DFT results

formula  symmetry  measured  method  remark  magnetic moment [μB/atom]
orthorhombic magnesium tin nitride  -  -  DFT (r2SCAN)  -  0.00
FeV  Fd-3m, cubic  FeV (Pm-3m): net moment = 0.41 μB/atom (roughly)  DFT (r2SCAN)  -  0.16
Cu₆Ca₂P₅  I4/mmm, tetragonal  -  DFT (r2SCAN)  -  0.00
C15 NbCo2  Fd-3m  -  DFT (r2SCAN)  -  1.11
SnFe₂S₄  Pnma, orthorhombic  -  DFT (r2SCAN)  -  0.00
ZnLa₃O  Imma, orthorhombic  -  DFT (r2SCAN)  -  0.00
MgIn5S8  F-43m  -  DFT (r2SCAN)  -  0.00
Nb₂CaO₄  Pbcm, orthorhombic  -  r2SCANh  -  0.00
Sc6In2O  Fm-3m  -  DFT (r2SCAN)  -  0.42
SnZn₂S₄  I-42m, tetragonal  -  DFT (r2SCAN)  -  0.00
Bi12RuO20  I23  -  DFT (r2SCAN)  -  0.00
NaHgF3  R3c  -  rev-vdW-DF2  -  0.00
γ-sodium ferrite  -  NaFeO2 (R-3m): saturation moment per atom = 1.25 μB (in a saturating field, pulsed-field magnetization to 25 T)  r2SCAN+U  -  0.00
dolomite-type CaSnB₂O₆  -  -  DFT (r2SCAN)  -  0.00
CaNiIn4  Cmcm  -  DFT (r2SCAN)  -  0.00
WLaBaNaO₆  Pnnn, orthorhombic  -  hybrid DFT (HSE06)  -  0.00
Lu2S3  R-3c  -  DFT (r2SCAN)  -  0.00
SnHfO₄  Cmmm, orthorhombic  -  r2SCAN+U  -  0.00
Ag₂RbAsS₄  I222, orthorhombic  -  r2SCAN+rVV10  -  0.00
Ba(VO)2(PO4)2  P21/c  -  r2SCAN+U  -  0.00
BeAg₂SiTe₄  I-4, tetragonal  -  HSEsol  -  0.00
double perovskite barium indium tantalate  -  -  DFT (r2SCAN)  -  0.00
MgSm₂Se₄  Fd-3m, cubic  -  DFT (r2SCAN)  4f moments left out  0.00
Nb₂Ti₃C₄  C2/m, monoclinic  -  DFT (r2SCAN)  -  0.00
Zn₂V  I4/mmm, tetragonal  -  r2SCAN+rVV10  -  0.00
LaHg2Te  Cmcm  -  r2SCAN+rVV10  -  0.00
Pb₃InZr₅  P6₃/mcm, hexagonal  -  DFT (r2SCAN)  -  0.00
Tl2TiF6  P-3m1  -  DFT (r2SCAN)  -  0.00
Cd₂Ho  P6/mmm, hexagonal  -  DFT (r2SCAN)  4f moments left out  0.00
Ti₃Sr₄O₁₀  I4/mmm, tetragonal  -  r2SCAN+U+rVV10  -  0.00
CuRh(SO4)2  C2/m  -  hybrid DFT (HSE06)  -  0.00
CrHgTeO₆  C2/c, monoclinic  -  DFT (r2SCAN)  -  0.00